DFT results

With LDA, we obtain for the (101) surface of TlGaTe2 [I4/mcm] (7.9 Å film) a calculated bandgap of 0.8 eV. Experiment gives bulk TlGaTe2 (I4/mcm) a band gap of 0.84 eV (thermal gap from electrical transport).
Calculations on the (100) surface of CdZn$_{4}$SSe$_{4}$ [Imm2, No. 44] (8.0-Å-thick slab) with PBEsol yield a surface energy σ of 0.4 J/m^2.
Calculations on a neutral Mo-on-Se antisite in Mo2S3Se [P-6m2] (36-atom cell) with rev-vdW-DF2 (remark: doubtful: the moment doesn't fit the electron count, so bands are partly filled on this k-mesh) yield a total spin magnetic moment of the cell of 1.876 μB and a maximum spin magnetic moment on a single atom of 1.423 μB.
With PBE, we obtain for $\mathrm{Cr_{Pt}}$ (next to 2 S and 4 Se) in Pt$_{2}$SSe$_{3}$ [Pm, No. 6] (substitution level 1/8) a mean density of states in a window of roughly ±0.4 eV centred on E$_{F}$ of 0.196 states/eV per atom, a spin polarisation near the Fermi level of 7.62 %, a total spin magnetic moment of the cell of 2.845 μB and a maximum spin magnetic moment on a single atom of 3.211 μB.
Calculations on $\mathrm{H_{i}}^{×}$ in InHF$_{2}$ [P4/mmm, No. 123] (32-atom host supercell, chemical potentials taken from the elemental phases) with SevenNet-l3i5 (machine-learned potential) yield an energy of formation of 2.4 eV.
With PET-OMat-S (machine-learned potential), we obtain for In$_{3}$GaSbP$_{3}$ [R3m, No. 160] a Voigt–Reuss–Hill shear modulus of 29.04 GPa, a Young's modulus (Voigt–Reuss–Hill average) of 73.82 GPa, an ω$_{max}$(Γ) of the simulation cell of 295.1 cm^-1, a formation energy referenced to the P$\bar{4}$3m phases of In$_{4}$SbP$_{3}$ and Ga$_{4}$SbP$_{3}$ of 11.43 meV per atom, a Poisson's ratio (Voigt–Reuss–Hill average) of 0.271 and a Vickers hardness (empirical model) of 4.385 GPa.
With PW91, we obtain for Ti$_{3}$Co$_{3}$Si$_{2}$Ge [P$\bar{6}$, No. 174] a magnetic moment per atom of 0.0 Bohr magnetons per atom.
Calculations on the (10$\bar{1}$1) surface of ilmenite nickel(II) titanate [R$\bar{3}$, No. 148] (8.4-Å-thick slab) with HSE03 yield an ionization potential of 7.0 eV.
With HSE06, we obtain for Nb substituting for Ti (site 1 of 2) in Ti2Si3C5 [P3m1] (25% Nb) (remark: doubtful: the moment doesn't fit the electron count, so bands are partly filled on this k-mesh) a calculated width of the largest electronic gap close to E$_{F}$ of 0.626 eV, a calculated occupied-unoccupied gap of 0.000 eV, a total spin magnetic moment of the cell of 0.875 μB and a maximum spin magnetic moment on a single atom of 0.397 μB.
With LDA, we obtain for the (010) surface of Co3NiSi2 [P21/m] (5.5 Å film) a mean density of states in a window of roughly ±0.2 eV centred on E$_{F}$ of 1.242 states/eV per atom.
With vdW-DF-C09, we obtain for the (111) surface of awaruite (Ni$_{3}$Fe) (6.0-Å-thick slab) (remark: doubtful) a spin polarisation near the Fermi level of -53.83 %.
With PBE, we obtain for the (11$\bar{2}$0) surface of TaInS$_{2}$ [P$\bar{6}$m2, No. 187] (6.6-Å-thick slab) a mean density of states in a window of roughly ±0.2 eV centred on E$_{F}$ of 0.325 states/eV per atom.
With AM05, we obtain for NiAs-type chromium antimonide a magnetic moment per atom of 1.4 Bohr magnetons per atom.
With HSE06, we obtain for Sc$_{2}$SbAsSe$_{4}$Te$_{2}$ [Pm, No. 6] a calculated bandgap of 0.8 eV.
Calculations on the (100) surface of SbGa$_{2}$P$_{2}$As [Imm2, No. 44] (3.9-Å-thick slab) with PBE yield an ionization potential of 5.1 eV.
Calculations on $\mathrm{V_{Li}}^{×}$ (site 2 of 2) in Sm-type lithium metal (48-atom host supercell, chemical potentials taken from the elemental phases) with MEAM (force field) yield an energy of formation of 0.5 eV.
With TPSS, we obtain for Mg2CdZnO4 [Cmmm] (under -2% of biaxial strain in the (110) plane) a calculated width of the largest electronic gap close to E$_{F}$ of 0.426 eV and a calculated occupied-unoccupied gap of 0.426 eV.
Calculations on $\mathrm{Hf_{Zr}}^{×}$ (site 1 of 2) in HfZr$_{3}$CN$_{3}$ [Pmmm, No. 47] (32 atoms per supercell) with r2SCAN yield a mean density of states in a window of roughly ±0.4 eV centred on E$_{F}$ of 0.280 states/eV per atom.
Calculations on $\mathrm{Hf_{Sc}}$ in YScIn$_{2}$N$_{4}$ [R$\bar{3}$m, No. 166] (substitution level 1/4) with optB88-vdW (remark: doubtful: it includes the strain energy of another functional's geometry) yield a substitution energy of 1.1 eV.
Calculations on the (110) surface of AuPt [P4/mmm, No. 123] (9.9-Å-thick slab) with PBEsol yield a calculated bandgap of 0.0 eV. In the lab, bulk Au0.5Pt0.5 (alloy) shows a band gap of 0 eV (metallic, no gap).
Calculations on a sheet of HfTiN2Cl2 [P21/m] (2 layers) with PBE+D3(BJ) yield an ionization potential of 6.3 eV.
Calculations on the (11-20) surface of SrLa [P-6m2] (7.7 Å film) with PBEsol yield a work function of 2.6 eV.
Calculations on the (010) surface of B5N2P3 [Imm2] (14.8 Å film) with r2SCAN yield a calculated bandgap of 0.2 eV.
With LDA, we obtain for Os substituting for Ru in EuRu4P12 [Im-3] (1 in 8) (remark: doubtful) a mean density of states in a window of roughly ±0.4 eV centred on E$_{F}$ of 0.370 states/eV per atom and a spin polarisation near the Fermi level of 45.23 %.